Simulation summary

At the PBE level, TiGeSi (110) (F222, no. 22) (6.4 Å film) shows an electronic density of states near the Fermi level (within about 0.2 eV) of 0.481 states/eV per atom.

At the rev-vdW-DF2 level, As substituting for Te (site 2 of 4) in GeBi4Te7 (P-3m1) (4.76% As) shows a calculated maximum bandgap in the neighbourhood of the Fermi energy of 0.377 eV and a calculated highest occupied to lowest unoccupied eigenvalue gap of 0.000 eV. In experiments on undoped GeBi4Te7 (P-3m1), the band gap is 0.21 eV (powder, temperature dependence of resistivity in the intrinsic region).

According to LDA, C substituting for B in V5B2Si (I4/mcm) (12.5% C) has an electronic density of states near the Fermi level (within about 0.4 eV) of 0.432 states/eV per atom.

According to LDA, In4AsP2Sb (P-42m) has a volume per atom of 27.2 Å^3/atom.

At the PBE level, the Ti(Bi) defect in Cs2AgBiCl6 double perovskite (Fm-3m, no. 225) (1 in 4) shows a unit cell dimension a of 10.85 angstrom, an average nearest-neighbor distance at the 6-coordinate dopant site of 2.459 angstrom and a volumetric strain based on volume per atom of -2.647 %.

At the PBEsol level, the (11-20) surface of CdZnSeTe (R3m) (6.4 Å film) shows a CBM depth below vacuum of 3.87 eV.

At the PBEsol level, the (110) surface of ZrTiN2 (P4/mmm) (6.7 Å film) (remark: doubtful: it includes the strain energy of another functional's geometry) shows a surface energy γ of 1.51 J m⁻².

According to HSE06, Cd2Zn2PbGeO8 (Pmm2, no. 25) (remark: doubtful: it includes the strain energy of another functional's geometry) has an enthalpy of mixing ΔH_mix from the Pmma end members CdZnPbO4 and CdZnGeO4 of 19.24 meV/atom.

According to SevenNet-0 (machine-learned potential), TaSi3C4 (P3m1, no. 156) has a volume per atom of 11.3 Å^3/atom.

According to rev-vdW-DF2, a two-dimensional crystal of 2H graphite (C) (2 layers) has a cleavage energy Ecl of 0.39 J m⁻².

At the PBEsol level, a two-dimensional crystal of SiC shows a CBM depth below vacuum of 2.62 eV.

At the PET-OMAD-S+D3(BJ) (machine-learned potential) level, SiGeS2Se2 (P1) shows a polycrystalline transverse sound velocity of 2.113 km/s and an elastic Debye temperature θD of 247.1 K.

At the PET-OMat-S (machine-learned potential) level, the (100) surface of FeB-type TiSi (Pnma) (16.3 Å film) shows a surface energy γ of 2.27 J m⁻².

At the optB88-vdW level, ordered Cs0.25Rb0.75H (Pm-3m, no. 221) shows a Voigt–Reuss–Hill shear modulus of 9.29 GPa, an aggregate Young's modulus Y (VRH) of 22.35 GPa, an enthalpy of mixing ΔH_mix from the Fm-3m end members RbH and CsH of 11.65 meV/atom, a νH of 0.203, a longitudinal sound speed in the polycrystalline material of 2.927 km/s and a polycrystalline transverse sound velocity of 1.787 km/s.

According to PBE, the (010) surface of CuGaSSe (Cc) (7.7 Å film) (remark: doubtful: it includes the strain energy of another functional's geometry) has a surface energy γ of 0.33 J m⁻².

According to r²SCAN, the As(Sn) defect in SnGe4Si (P1, no. 1) (1 in 6) has a calculated highest occupied to lowest unoccupied eigenvalue gap of 0.000 eV.